Simulation summary

Task: estimate the r2SCAN result for the (01-13) surface of Ga23Ge2As12P11 (P3m1).
Answer: surface energy 0.86 J/m^2

Q: What does r2SCAN give for Ce5Si4 (P6/mmm) (remark: the magnetic order is undecided)?
A: The net magnetization is 0.57 μB per atom.

Q: What does r2SCAN give for interstitial N in LiSc3Al2 (Fd-3m) (remark: in a cell of 24 atoms)?
A: The N binding energy (one added atom) is 4.28 eV and the relaxation volume Ω_rel of an interstitial nitrogen atom is -3.1 Å³.

Task: estimate the r2SCAN result for TcAlN2 (P-4m2).
Answer: heat of formation -0.54 eV per atom

Task: estimate the r2SCAN result for Be9Zn3As4Te6 (C222).
Answer: density 5.06 g/cm^3, energy relative to competing phases 66 meV/atom and cohesive energy per atom 3.19 eV per atom

Task: estimate the r2SCAN result for AlAu2Ir2Mn2 (I4/mmm).
Answer: density 14.49 g/cm^3, cohesive energy per atom 4.98 eV per atom and N(E_F) 0.285 per eV per atom

Measurements on MoNa2O4 (Fd-3m) find a formation enthalpy of -364 kcal/mol (298 K).
Task: estimate the r2SCAN+U+rVV10 result for MoNa2O4 (Fd-3m).
Answer: heat of formation -2.14 eV per atom

Task: estimate the the study of a defect (r2SCAN, against HSE06's band edges, with one trapped carrier's self-interaction removed) result for Sc-site Mg in RhScO3 (P2_1/c).
Answer: impurity formation energy for a Fermi level at the center of the band gap -0.54 eV

Q: What does r2SCAN give for Ga4TlCs3Te8 (P2)?
A: The mean atomic volume is 40.4 Å3/atom.

Task: estimate the r2SCAN result for Ho2MgRu2Si3 (Cmcm).
Answer: average formation energy E_f for a vacancy set 1.98 eV

Q: What does r2SCAN give for V57Te7 (Im-3m)?
A: The bulk modulus K is 183 GPa.

Task: estimate the r2SCAN result for a (11-20)-oriented surface of AlB2-type ZrB2.
Answer: surface energy 3.58 J/m^2

Q: What does r2SCAN+rVV10 give for K2Se2 (P-62m)?
A: The density is 2.90 g/cm^3, the energy relative to competing phases is -19 meV/atom and the cohesive energy per atom is 2.92 eV per atom.

Task: estimate the an estimate of Ce³⁺'s light (r2SCAN+U ΔSCF and a learned potential's force constants, scaled to measurement) result for BaCaMgH6 (R3) (remark: in a strongly distorted host).
Answer: estimated Ce³⁺ 5d→4f emission energy 1.70 eV

Task: estimate the r2SCAN result for a (20-21)-oriented surface of ordered Ge0.75Si0.25O2 (P3_221).
Answer: surface energy 1.26 J/m^2

In experiments on CaCoSi2O6 (C2/c), the volume is 11.09 Å³/atom (diffraction).
Task: estimate the r2SCAN+U result for CaCoSi2O6 (C2/c).
Answer: mean atomic volume 11.1 Å3/atom

Q: What does r2SCAN+rVV10 give for SbTe5 (P2/m)?
A: The net magnetization is 0.00 μB per atom.

Q: What does r2SCAN+rVV10 give for KNaAl2Te2S2 (C2/c)?
A: The shear modulus is 11 GPa and the Young modulus is 27 GPa.

Q: What does PBEsol give for a (310)-oriented surface of WRbO3 (Pm-3m)?
A: The electron work function is 3.20 eV.

Q: What does r2SCAN, against HSE06's band edges give for the O vacancy in Ta3LaO9 (Pnma)?
A: The oxygen-vacancy donor ionization energy (E_C − E_D) is 0.68 eV and the depth of the defect's deepest level from the nearer band edge is 0.68 eV.

Task: estimate the r2SCAN+U+rVV10 result for V2NiO6 (C2/m).
Answer: bulk modulus K 103 GPa

Q: What does HSE06 give for Nb2CuNa3Sb2O12 (P-1)?
A: The theoretical band gap E_g is 1.34 eV.

Task: estimate the r2SCAN result for AlRhO3 (R3c).
Answer: density 6.18 g/cm^3 and cohesive energy per atom 5.59 eV per atom

Q: What does RPBE give for a (100)-oriented surface of OsRe16WAs42 (Cm)?
A: The hydrogen adsorption energy calculated with the RPBE functional is -0.23 eV.